WO₅P [Fddd, orthorhombic] by r2SCAN+U => volume 12.6 Å³/atom [observed: WO5P (Pna21): volume = 13.67 Å³/atom (diffraction)]
CuIr₂B [Cmcm, orthorhombic] by r2SCAN => volume 11.8 Å³/atom
Rh2IrGa4 [Cmmm] by r2SCAN => volume 14.9 Å³/atom
Al₂Co₃Hf [P4/mmm, tetragonal] by r2SCAN => volume 13.0 Å³/atom
Al₅PtRhSr [Imm2, orthorhombic] by r2SCAN => volume 18.9 Å³/atom
Mn₄Ac₂Ba₂O₁₁ [Cmmm, orthorhombic] by r2SCAN+U => volume 13.4 Å³/atom
Al₂TiZr [P4/mmm, tetragonal] by r2SCAN => volume 17.8 Å³/atom
Al₃AuLa₄ [P4/mmm, tetragonal] by r2SCAN => volume 27.4 Å³/atom
GaPtRuTi [I-4m2, tetragonal] by r2SCAN => volume 14.4 Å³/atom
Y2FeAl3 [P63/mmc] by r2SCAN => volume 19.4 Å³/atom
FeCuZn [I4mm] by r2SCAN => volume 12.3 Å³/atom
Sn₄ZnCu₃Ca₂ [P-4m2, tetragonal] by r2SCAN => volume 21.4 Å³/atom
BiYSrBaO₆ [F-43m, cubic] by r2SCAN => volume 15.6 Å³/atom
SnFeBi₂O₆ [P2₁/c, monoclinic] by r2SCAN+U => volume 13.0 Å³/atom
Al₃Au₄MgBa₂ [P-4m2, tetragonal] by r2SCAN => volume 23.3 Å³/atom
SrLaScO4 [Cmc21] by r2SCAN => volume 14.8 Å³/atom
LiMnPuO6 [P-31c] by r2SCAN => volume 11.6 Å³/atom
CdCa₄Se₅ [R-3m, rhombohedral] by r2SCAN+rVV10 => volume 25.1 Å³/atom
Er₂TbNa₃S₆ [C2/m, monoclinic] by r2SCAN => volume 22.4 Å³/atom
Zn₂Pt₂Ca₃As₄ [P-3m1, trigonal] by r2SCAN => volume 21.3 Å³/atom
AlIn₂Au₅ [Cm, monoclinic] by r2SCAN => volume 19.6 Å³/atom
PbCs [I4₁/acd, tetragonal] by r2SCAN => volume 49.0 Å³/atom
PdRhCa₄ [C2/c, monoclinic] by r2SCAN => volume 27.5 Å³/atom
La8RuRh3 [C222] by r2SCAN => volume 33.1 Å³/atom
Y₂SrSi₃O₁₀ [P2₁/m, monoclinic] by r2SCAN => volume 13.2 Å³/atom [observed: Y2SrSi3O10 (P-1): volume = 12.83 Å³/atom (diffraction)]
Al₅AuTe₈ [P-42m, tetragonal] by r2SCAN+rVV10 => volume 30.7 Å³/atom
Sr2Ir3AgSn4 [P-4m2] by r2SCAN => volume 23.0 Å³/atom
Th₂PI₂ [P-3m1, trigonal] by r2SCAN+rVV10 => volume 33.0 Å³/atom
PuCu₂Na₂S₄ [C2/m, monoclinic] by r2SCAN => volume 19.9 Å³/atom
ζ-Zn₁₃Mn by r2SCAN => volume 14.4 Å³/atom
V6Cr5Mn [Immm] by r2SCAN => volume 12.7 Å³/atom
PaRbSeS₂ [P4/mmm, tetragonal] by r2SCAN+rVV10 => volume 30.0 Å³/atom